First-principles data

At the r2SCAN level, LaRu₂As₂ [I4/mmm] (remark: doubtful: it includes the strain energy of another functional's geometry) shows an E_form of -0.87 eV per atom.
According to PBEsol, rutile niobium dioxide [P4₂/mnm] has an E_form of -2.62 eV per atom. In the lab, it shows a formation enthalpy of -797 kJ/mol (rutile type).
According to BLYP, TiCr₂Ge₆ [C222] (-1.5% isotropic strain within the (001) plane) has a maximum spin magnetic moment on a single atom of 1.419 μB, an energy difference ΔE with respect to the unstrained lattice of 3.029 meV per atom and a ⟨σ∥⟩ (tension positive) of -2.155 GPa.
At the PBE+D3(BJ) level, PbWN₂Se₂ [P4mm] shows a N(E) within ~0.2 eV of EF of 0.330 states/eV per atom.
At the PBEsol level, Fe₂PtNi₂ [R3̄m] (lattice parameters set to Fe₂CoNi₂ values) shows a N(E) within ~0.2 eV of EF of 0.886 states/eV per atom, a spin polarization near the Fermi level of -18.83 % and a maximum spin magnetic moment on a single atom of 2.448 μB.
According to HSE06+D3(BJ), zinc oxide (ZnO) has a computed Eg (direct) of 2.483 eV. Measurements on it find a band gap of 3.2 eV (300 K).
At the PBE+U level, Sr₃GdRhO₆ [R3̄c] shows an atomic volume of 14.8 Å³/atom.
At the TPSS level, Ba₂Ag₂CSe [P6̄m2] (under 1 GPa) (remark: doubtful) shows a N(E) within ~0.2 eV of EF of 0.087 states/eV per atom.
At the PBE+rVV10L level, RuTe2 [Pa-3] (+2% biaxial strain in the (001) plane) (remark: doubtful: the gap is so narrow that the bands may be crossed or inverted) shows a computed Eg of 0.11 eV. In experiments on unstrained RuTe2 (Pa-3), the band gap is 0.39 eV (single crystal, optical absorption).
According to SevenNet-0 (machine-learned potential), Ti₂CN [P4/mmm] (under 2 GPa) has a lowest zone-centre optic mode frequency (negative when imaginary) of 199.6 cm⁻¹.
According to PBE, CoNi₂WO₆ [R3] (under 4 GPa) has a total magnetic moment per atom of 0.30 μB/atom.
According to vdW-DF-C09, CsO [Immm] (-1% biaxial strain in the (100) plane) has an atomic volume of 23.9 Å³/atom. As measured, unstrained CsO (Immm) has a volume of 26.11 Å³/atom (diffraction).
At the AM05 level, Cu3PS3 [R3c] shows a reciprocal of the direction-averaged inverse hole effective mass of 0.617 m₀.
According to GW (G0W0@PBE), t-hafnium oxide (+2% [001] uniaxial strain, lateral dimensions fixed) has a computed Eg of 6.29 eV. In experiments on unstrained HfO2 (phase not stated), the band gap is 5.9 eV.
According to WC, InAlN2 [P3m1] (-1.5% uniaxial strain along [0001]) has a computed Eg (direct) of 0.976 eV. As measured, Al0.5In0.5N (alloy, wurtzite, P63mc) has an optical gap of 2.56 eV (film, sputtered on sapphire, degenerate n-type 10^20-10^21 cm-3, Burstein-Moss shifted).
According to r2SCAN, CdZn₃O₄ [Amm2] has an E_form of -1.48 eV per atom.
According to revTPSS, CdSnMgO3 [Pmm2] has a conduction-band effective mass of 0.38 m₀.
According to GFN1-xTB (tight binding), 3C-silicon carbide [F4̄3m] (+2.4% [001] uniaxial strain, lateral dimensions fixed) has an energy difference ΔE with respect to the unstrained lattice of 6.569 meV per atom and a uniaxial stress (tension positive) of 7.714 GPa.
According to LDA, AlGa₂As₃ [Imm2] has an atomic volume of 22.3 Å³/atom.
According to PBE+D3(BJ), ScSb3Te6 [R3m] has an E_form of -0.39 eV per atom.
According to r2SCAN, MgCo₆Si₄Ge₂ [P3m1] (+2% isotropic strain within the (0001) plane) has an atomic volume of 12.4 Å³/atom.
At the Stillinger-Weber (force field) level, Hg₄ZnSe₅ [R3m] shows an arithmetic mean of the Voigt and Reuss shear moduli of 19.86 GPa, a Young's modulus E in the Hill approximation of 53.14 GPa, a single-crystal elastic constant C11 of 87.42 GPa, a single-crystal elastic constant C12 of 42.74 GPa, a single-crystal elastic constant C13 of 37.50 GPa and a single-crystal elastic constant C33 of 82.42 GPa.
According to PBEsol, CaTaSbO₆ [F4̄3m] has a lattice parameter a of 7.833 Å, a mass per unit volume of 6.064 g/cc and an avg. NN distance rNN of 2.048 Å.
At the SCAN level, GdTaO4 [P2/c] shows a total magnetic moment per atom of 1.17 μB/atom. When GdTaO4 (C2/c) is measured, the saturation moment per atom is 1.147 μB (powder, saturating magnetisation at 2 K and 9 T).